{"formula": "MgO2Zn", "sg": "P3m1", "xc": "HSE06@PBE", "calculated band gap Eg [eV]": 3.09, "experimental value": "MgO2Zn (alloy, P63mc): band gap = 4.5 eV (film)"}
{"formula": "ErMn2AlAs", "sg": "I4mm", "xc": "PBEsol", "electronic density of states near the Fermi level (within about 0.2 eV) [states/eV per atom]": 3.610, "spin polarization near EF [%]": -86.10, "maximum site-projected spin moment [μB]": 2.432}
{"formula": "Al2PSb", "sg": "R3m", "xc": "PBE", "lowest zone-center optical phonon frequency (negative if imaginary) [cm⁻¹]": 74.36}
{"formula": "S", "sg": "P3_221", "xc": "PBE+D3(BJ)", "calculated band gap Eg [eV]": 1.59, "experimental value": "S (orthorhombic, Fddd): band gap = 2.6 eV"}
{"formula": "CoNi2RuSi8", "sg": "P4mm", "xc": "PET-OMat-S (machine-learned potential)", "remark": "without LO-TO splitting", "maximum zone-center phonon frequency (no LO-TO splitting) [cm⁻¹]": 373}
{"formula": "As2In5PSb2", "sg": "R3m", "xc": "LDA", "volume [Å3/atom]": 29.7}
{"formula": "GeNiPtSi", "sg": "Pmn2_1", "xc": "LDA", "volume [Å3/atom]": 13.9}
{"formula": "Ge3O8Ti", "sg": "P-43m", "xc": "rSCAN", "calculated band gap Eg [eV]": 1.45}